First-principles data

In the lab, CaMnSi (P4/nmm) shows an ordered moment of 3.27 μB (powder, for Mn, neutron diffraction). r²SCAN gives CaMnSi [I4/mmm, No. 139] (remark: the magnetic order is undecided) a largest site-resolved magnetic moment of 3.87 μB, a net magnetization of 0.24 T, a magnitude of the spin polarization at the Fermi level of 26 % and an E(lowest non-FM order) − E(FM) of -196 meV per magnetic atom.

GGA-PBE predicts that La<sub>3</sub>Eu<sub>4</sub>Rh<sub>4</sub>Te<sub>5</sub> [R-3m, No. 166] has a largest site-resolved magnetic moment of 6.81 μB, a net magnetization of 0.68 T, a magnitude of the spin polarization at the Fermi level of 50 % and an E(lowest non-FM order) − E(FM) of 0.0 meV per magnetic atom.

r2SCAN+U gives Al<sub>2</sub>CrMoO<sub>6</sub> [R3, No. 146] a mean atomic volume of 9.6 Å³/atom.

r²SCAN predicts that RbSrSb [P4/nmm, No. 129] has a formation energy of -0.96 eV atom⁻¹.

r2SCAN+U gives NiMnO3 [P-31c] a mean atomic volume of 9.5 Å³/atom.

r2SCAN+U gives CrOF<sub>2</sub> [Cc, No. 9] a mean atomic volume of 10.9 Å³/atom.

GGA-PBE predicts that MgSnF<sub>4</sub> [P3m1, No. 156] has a net spin moment of 0.00 μB per atom.

r2SCAN+rVV10 predicts that RbGe<sub>2</sub>Br<sub>3</sub>Cl<sub>2</sub> [Ama2, No. 40] has a net spin moment of 0.00 μB per atom.

Measurements on SnS (Pnma) find a band gap of 1.09 eV (300 K, indirect). HSE06 gives SnS [Ama2, No. 40] a theoretical bandgap of 0.72 eV.

rev-vdW-DF2 gives AgCO<sub>3</sub> [Pmn2<sub>1</sub>, No. 31] a net spin moment of 0.00 μB per atom.

GGA-PBE predicts that KLiWO<sub>4</sub> [P6<sub>3</sub>, No. 173] has a formation energy of -2.26 eV atom⁻¹.

r2SCAN+D4 gives NbSe<sub>2</sub>Br<sub>2</sub> [C2/m, No. 12] a volumetric mass density of 5.20 g/cm^3 and an E<sub>compound</sub> − E<sub>competing</sub> phases of -15 meV atom⁻¹.

GGA-PBE predicts that CsNa2Lu3F12 [P3] has a formation energy of -3.51 eV atom⁻¹.

r²SCAN gives CaBe<sub>2</sub>N<sub>2</sub> [I4/mmm, No. 139] a modulus of elasticity in shear of 86 GPa and a modulus of elasticity of 217 GPa.

When MoN (phase not stated) is measured, the formation enthalpy is -70 kJ/mol. r²SCAN gives MoN [P63mc] (no spin) a formation energy of -0.38 eV atom⁻¹.

r2SCAN+rVV10 predicts that NiMnF<sub>6</sub> [R-3, No. 148] has a formation energy of -2.56 eV atom⁻¹.

r2SCAN+U predicts that LiCoVO4 [Imma] has a theoretical minimum direct energy gap of 2.38 eV.

r²SCAN predicts that Hf7Ti5Sb4As2 [Amm2] has a formation energy of -0.69 eV atom⁻¹.

r2SCAN+rVV10 predicts that CrLuCs2S4 [R-3m, #166] has a formation energy of -1.65 eV atom⁻¹.

r²SCAN gives BeFeF4 [I41/amd] a net spin moment of 0.00 μB per atom.

GGA-PBE gives NbMnC<sub>2</sub> [P-6m2, No. 187] a mean atomic volume of 9.8 Å³/atom.

r²SCAN predicts that Cs<sub>2</sub>NaCrF<sub>6</sub> [R-3m, No. 166] has a net spin moment of 0.30 μB per atom.

r²SCAN predicts that BaGdSb [I4/mmm, No. 139] has a mean atomic volume of 36.7 Å³/atom.

r2SCAN+U predicts that NiPoF<sub>6</sub> [I4/m, No. 87] has a formation energy of -2.29 eV atom⁻¹.